compound  space group  system  theory  remark  result  experiment
rock salt cadmium sulphide  Fm-3m  interstitial zinc atom  DFT (r2SCAN)  -  relaxation volume of one Zn interstitial 25.9 Å^3; change in total magnetization of the cell upon insertion of one Zn atom 0.00 μ_B  -
RhAs2  P21/c  -  r2SCAN+rVV10  -  net magnetization 0.00 Bohr magnetons per atom  -
Ca2HfO4  Pbam  -  r2SCAN+U ΔSCF, scaled to measurement  -  estimated lowest 4f→5d absorption energy of Ce³⁺ 2.87 eV  -
CsIn2Br3  Pmc21  -  r2SCAN+rVV10  -  net magnetization 0.00 Bohr magnetons per atom  -
LaAl3Ge3  R-3  -  r2SCAN+rVV10  -  volume per atom 23.3 Å³/atom  -
LaRhGa3  Cmcm  -  DFT (r2SCAN)  -  shear modulus of elasticity 52 GPa; Young's modulus 133 GPa  -
L10 iron palladium  -  neutral palladium vacancy, Pd-rich  DFT (r2SCAN)  -  energy of formation 2.07 eV  -
Fe31IrPd32  I4/mmm  -  DFT (r2SCAN)  -  net magnetization 1.72 Bohr magnetons per atom  -
N2SeS2O2  C2/c  -  hybrid DFT (HSE06)  -  calculated smallest valence-to-conduction band separation at the same k-point 2.36 eV; calculated E_g (with SOC) 2.32 eV  -
TiTa3  Fm-3m  (110) surface  RPBE  -  DFT-RPBE adsorption energy E_ads of H -0.90 eV; DFT-RPBE adsorption energy E_ads of N -2.76 eV; DFT-RPBE ΔΔE_ads(H − N) 1.86 eV  -
Ga2SiTe  I-42d  (110) slab  the study of adsorption in HSE06+D4 (starting from r2SCAN's structures)  -  ΔE_H* (HSE06+D4) -0.23 eV  -
indium(III) antimonide-I  -  interstitial nickel atom  the study of a defect (r2SCAN, against HSE06's band edges)  -  defect formation energy E_f (E_F at midgap, most favorable chemical potentials) 1.63 eV; formation energy of the interstitial with the Fermi level at midgap, referenced to the pure element 1.38 eV  -
Ba16Mn7CrO32  C2/m  -  r2SCAN+U  -  volume per atom 14.8 Å³/atom  -
Pt7Sn(SO4)8  P-1  (110) slab  DFT (r2SCAN)  perhaps lowered by a distortion  γ_surf 0.44 J m⁻²  -
Nb2AlC MAX phase  P63/mmc  -  r2SCAN+rVV10  -  volume per atom 14.5 Å³/atom  -
YMoO3  Pnma  (121) slab  DFT (r2SCAN)  on (121), O next to Mo and Y, H to O  r²SCAN co-adsorption energy of adjacent H2O fragments -2.09 eV  -
NbNiAl  Amm2  -  DFT (r2SCAN)  -  shear modulus of elasticity 105 GPa; Young's modulus 264 GPa  -
Ca5P8  C2/m  -  hybrid DFT (HSE06)  -  calculated energy gap 1.88 eV  -
Hf4NbN5  I4/m  -  DFT (r2SCAN)  -  γ (most stable face and termination, N-rich limit) 1.61 J m⁻²; N-rich-limit work function ϕ of the energetically favoured termination of the easiest-to-form face 2.23 eV  -
NdZrSb  I4/mmm  -  r2SCAN+rVV10  -  formation enthalpy -0.96 eV per atom  -
Ca3GeO  Pnma  -  DFT (r2SCAN)  -  volume per atom 20.9 Å³/atom  volume 21.12 Å³/atom (diffraction)
FeV2S4  C2/m  -  DFT (r2SCAN)  -  net magnetization 0.00 Bohr magnetons per atom  -
Ti2Be2Ga  Cmmm  -  DFT (r2SCAN)  -  shear modulus of elasticity 94 GPa; Young's modulus 228 GPa  -
Nd5Co2O12  C2/m  -  DFT (r2SCAN)  -  formation enthalpy -2.77 eV per atom  -